DFT results

crystal & space group & system & method & remark & result & measured \\
\hline
tetragonal Zr$_{2}$InZn & #123 & - & HSE06 & - & formation energy per atom -0.31 eV atom⁻¹ & - \\
cubic Ba$_{2}$ZrSnO$_{6}$ & #225 & at 4.5 GPa & PBEsol & without LO-TO splitting & maximum zone-center phonon frequency (no LO-TO splitting) 804 cm^-1 & - \\
tetragonal Sr$_{2}$PBr & #141 & - & r²SCAN & - & volume 31.5 Å³/atom & - \\
orthorhombic RuRhPtAl$_{3}$ & #38 & +3% biaxial strain in the (001) plane & r²SCAN & - & volume 14.0 Å³/atom & - \\
rocksalt SnTe & #225 & - & LDA & - & incompressibility 51 GPa & bulk modulus 44.7 GPa (cubic, single crystal, 150 K, from single-crystal elastic constants) \\
orthorhombic Ru$_{7}$Ir & #42 & - & HSE06 & - & computed E$_{gap}$ 0.00 eV & - \\
trigonal NbWMo$_{4}$ & #156 & - & r²SCAN & - & room-temperature resistivity 4.9 μΩ-cm & - \\
In2Al2P3Sb & Cm & - & SevenNet-l3i5 (machine-learned potential) & - & formation energy per atom -0.34 eV atom⁻¹ & - \\
Sc2Hf2O7 & Fd-3m & - & SevenNet-l3i5 (machine-learned potential) & - & formation energy per atom -3.34 eV atom⁻¹ & - \\
layered perovskite Sr$_{2}$VO$_{4}$ & - & +0.8% biaxial strain in the (100) plane & PBEsol+DMFT & - & computed E$_{gap}$ 0.00 eV & Sr2VO4 (I4/mmm): band gap 0.2 eV (film, optical conductivity) \\
trigonal HgZn$_{7}$S$_{8}$ & #156 & - & TASK & - & hole effective mass (harmonic mean over directions) 0.713 m_0 & - \\
tetragonal MgLaZn$_{2}$Cd & #119 & on the lattice of MgLaZn2In & HSE06 & - & electronic density of states near the Fermi level (within about 0.2 eV) 0.733 states/eV per atom & - \\
monoclinic W$_{3}$Te$_{5}$Se & #8 & on the lattice of W3Te5S & HSE06 & - & computed E$_{gap}$ 1.37 eV & - \\
rhombohedral Ta$_{2}$W$_{4}$Nb & #166 & - & PET-MAD-S 1.6 (machine-learned potential) & without LO-TO splitting & maximum zone-center phonon frequency (no LO-TO splitting) 196 cm^-1 & - \\
YIr2Sn & I4/mmm & - & MACE-MPA-0 (machine-learned potential) & - & C44 77.36 GPa; Poisson's ratio (Hill) 0.325; aggregate compressional wave velocity V$_{P}$ 4.259 km s⁻¹; polycrystalline shear wave velocity 2.170 km s⁻¹; Debye temperature from elastic constants 274.0 K & - \\
monoclinic Ca$_{2}$Rh$_{2}$Ag & #12 & - & r2SCAN+SOC & - & volume 21.0 Å³/atom & - \\
monoclinic MgPb$_{2}$SnTe$_{4}$ & #10 & - & PET-OMat-S (machine-learned potential) & - & Voigt–Reuss–Hill shear modulus 21.48 GPa; VRH Young's modulus 54.64 GPa; Poisson's ratio (Hill) 0.272; aggregate compressional wave velocity V$_{P}$ 3.177 km s⁻¹; polycrystalline shear wave velocity 1.778 km s⁻¹; Debye temperature from elastic constants 184.4 K & - \\
cubic Ni$_{3}$PdIn$_{4}$ & #229 & - & PET-OMAD-S (machine-learned potential) & - & polycrystalline shear wave velocity 1.933 km s⁻¹; Debye temperature from elastic constants 259.7 K & - \\
Ca2Cu2BiAs & P-6m2 & - & PET-OMAD-S (machine-learned potential) & - & Voigt–Reuss–Hill shear modulus 33.66 GPa; VRH Young's modulus 83.89 GPa; C11 139.1 GPa; C12 51.10 GPa; C13 29.40 GPa; C33 56.28 GPa & - \\
magnetite (Fe3O4) & Fd-3m & at 10 GPa & r2SCAN+rVV10 & - & electronic density of states near the Fermi level (within about 0.4 eV) 0.432 states/eV per atom; spin polarization around the Fermi energy -99.16 % & - \\
orthorhombic VPd & #51 & - & MACE-MPA-0 (machine-learned potential) & without LO-TO splitting & maximum zone-center phonon frequency (no LO-TO splitting) 198 cm^-1 & - \\
tetragonal Na$_{4}$Br$_{3}$I & #121 & - & r²SCAN & doubtful & hole effective mass (harmonic mean over directions) 2.997 m_0 & - \\
triclinic ZnTlAlSe$_{2}$STe & #1 & - & r2SCAN+rVV10 & - & volume 26.5 Å³/atom & - \\
tetragonal Tl$_{2}$NiBr$_{5}$ & #107 & - & MS1 & - & highest spin moment of any atom 0.960 μB & - \\
Ti2HfCN2 & Imm2 & - & r²SCAN & - & electronic density of states near the Fermi level (within about 0.2 eV) 0.359 states/eV per atom; isotropically averaged Drude plasma energy 6.111 eV; ⟨ρλ⟩ (orientational average) 8.907 10⁻¹⁶ Ω m² & - \\
Ti2NbCN2 & Imm2 & - & PBEsol & without LO-TO splitting & maximum zone-center phonon frequency (no LO-TO splitting) 679 cm^-1 & - \\
orthorhombic SrCa$_{3}$Te$_{2}$S$_{2}$ & #65 & - & r²SCAN & - & volume 29.2 Å³/atom & - \\
SrZn2O3 & Immm & -3% biaxial strain in the (001) plane & LDA & - & computed minimum direct band gap 1.935 eV & - \\
cubic Sc$_{2}$AlIn & #225 & - & PBEsol & - & volume 20.2 Å³/atom & - \\
Al3B2P5 & R3m & - & r2SCAN+rVV10 & - & hole effective mass (harmonic mean over directions) 0.348 m_0 & - \\
trigonal K2ThBr6 & P-31m & +2% uniaxial strain along [11-20], other dimensions held & HSEsol & - & computed E$_{gap}$ 5.52 eV & - \\
monoclinic TiTe$_{2}$S & #11 & - & BEEF-vdW & - & volume 25.7 Å³/atom & - \\